Calculated properties

Q: What does GW (G₀W₀@PBE) give for ZnTe (space group F-43m) (at 3 GPa)?
A: The calculated band gap is 2.57 eV.
In the lab, ZnTe (zinc blende, F-43m) at ambient pressure shows a band gap of 2.25 eV.

Task: estimate the LDA result for cuprite (Cu₂O) (under 15 GPa pressure).
Answer: calculated band gap 0.78 eV
In experiments on Cu2O (cuprite, Pn-3m) at ambient pressure, the band gap is 2.17 eV.